DFT results

When Ga2Al2SrBaO8 [#147] (+1% biaxial strain in the (0001) plane) is calculated with r2SCAN+SOC, the volume per atom is 14.2 Å^3/atom. We ran r2SCAN+SOC on Pt3Nb2 [#139] and found that its density of states N(E) averaged over approximately E_F ± 0.2 eV is 0.522 states/eV per atom. When WVNb [#164] is calculated with DFT-PBEsol, the volume per atom is 15.3 Å^3/atom. We ran optB86b-vdW on Hf2O [#58] and found that its volume per atom is 15.1 Å^3/atom. We ran DFT-HSE06 on AlGa3N3As [Cm] (on the lattice of AlGa3N3P) and found that its calculated band-gap energy is 0.00 eV. We ran r2SCAN+SOC on Ir2CaBaGe6 [#38] and found that its volume per atom is 20.4 Å^3/atom. We ran DFT-HSE06 on Cu4CoTa [#216] and found that its calculated band-gap energy is 0.00 eV. When SnZn2Ba [#166] is calculated with DFT-r2SCAN (remark: doubtful), the Drude plasma energy ħω_p along the c axis is 3.754 eV. We ran DFT-r2SCAN on RhIrSr2N2 [#47] and found that its volume per atom is 18.5 Å^3/atom. When PdTa2 [#69] is calculated with DFT-HSE06, the density of states N(E) averaged over approximately E_F ± 0.2 eV is 0.690 states/eV per atom and the average Fermi velocity is 5.080 10⁵ m/s. We ran DFT-HSE06 on KTaF6 [Fm-3m] (on the lattice of RbTaF6) and found that its calculated E_g (direct) is 8.658 eV. When AlGaPSb [#25] is calculated with DFT-PBEsol, the polycrystalline transverse sound velocity is 2.957 km/s and the Debye temperature from elastic wave velocities is 337.9 K. We ran DFT-HSE06 on L12 Pd3Fe and found that its volume per atom is 14.5 Å^3/atom. When ZrGeO4 [#88] is calculated with DFT-PBEsol, the volume per atom is 10.4 Å^3/atom. Measurements on it find a volume of 10.41 Å³/atom (diffraction). We ran PET-MAD-S 1.6 (machine-learned potential) on GaCdZn2Sr [#107] and found that its ΔE_f is -0.33 eV per atom. When InSbGeTe4 [#160] (+2% biaxial strain in the (0001) plane) is calculated with r2SCAN+rVV10, the energy relative to the unstrained structure is 6.058 meV per atom and the mean biaxial stress (tension positive) is 1.545 GPa. We ran PET-OMAD-S (machine-learned potential) on In4Sb3As [#221] and found that its B_0 is 55 GPa. When Al3As2Sb [#44] is calculated with DFT-HSE06 (remark: doubtful), the hole eff. mass (directional harmonic avg.) is 0.248 mₑ. When PdHfGe [#187] is calculated with DFT-r2SCAN, the ΔE_f is -0.74 eV per atom. We ran DFT-HSE06 on SrAu4As2 [#166] and found that its density of states N(E) averaged over approximately E_F ± 0.2 eV is 0.129 states/eV per atom. When Pb7Se5Te2 [#166] is calculated with PET-MAD-S 1.6 (machine-learned potential), the volume per atom is 31.1 Å^3/atom. We ran DFT-PBEsol on cubic ZrO2 (remark: without LO-TO splitting) and found that its ω_max(Γ) is 566 cm^-1. In the lab, ZrO2 (monoclinic, P21/c) shows a highest zone-centre phonon of 757 cm⁻¹ (highest Raman-active mode, Raman spectroscopy). We ran r2SCAN+rVV10 on spinel ZnGa2O4 [Fd-3m] and found that its volume per atom is 10.2 Å^3/atom. We ran DFT-PBEsol on MgAs2O6 [#162] (-2.4% uniaxial strain along [11-20]) and found that its softest optical mode frequency at q = 0 (negative if unstable) is 189.2 cm^-1. When CrBaF6 [#166] (+1% biaxial strain in the (0001) plane, other dimensions held) is calculated with DFT-r2SCAN, the maximum site-projected spin moment is 1.784 μ_B, the energy relative to the unstrained structure is 1.301 meV per atom and the mean biaxial stress (tension positive) is 1.356 GPa. We ran DFT-r2SCAN on PtWZr6 [#139] (-2.4% uniaxial strain along [110], other dimensions held) (remark: without LO-TO splitting) and found that its ω_max(Γ) is 206 cm^-1. We ran PET-OMAD-S (machine-learned potential) on WNbGe [#189] and found that its Voigt–Reuss–Hill shear modulus is 98.60 GPa, its Hill Young's modulus E_H is 257.0 GPa, its C11 is 358.7 GPa, its C12 is 162.9 GPa, its C13 is 157.8 GPa and its C33 is 293.6 GPa. When AuAgBa2P2 [#187] is calculated with DFT-r2SCAN, the calculated band-gap energy is 0.00 eV. When InRbO2 [#166] is calculated with DFT-PBEsol, the Voigt–Reuss–Hill shear modulus is 48.44 GPa, the Hill Young's modulus E_H is 124.3 GPa, the C11 is 176.2 GPa, the C12 is 72.69 GPa and the C13 is 48.02 GPa. We ran DFT-r2SCAN on MoWV2 [#225] and found that its lattice parameter along the a axis is 6.122 Å, its D_calc is 11.05 g cm⁻³, its average nearest-neighbor distance is 2.651 Å, its d_min(W–first shell) is 2.651 Å and its distance from tungsten to the furthest atom in its first coordination sphere is 2.651 Å. When InCu5Sn2 [Amm2] is calculated with MACE-MPA-0 (machine-learned potential), the softest optical mode frequency at q = 0 (negative if unstable) is 45.78 cm^-1. When NbSn2S3Se3 [#156] (at 2 GPa) is calculated with r2SCAN+D3(BJ), the density of states N(E) averaged over approximately E_F ± 0.2 eV is 0.269 states/eV per atom.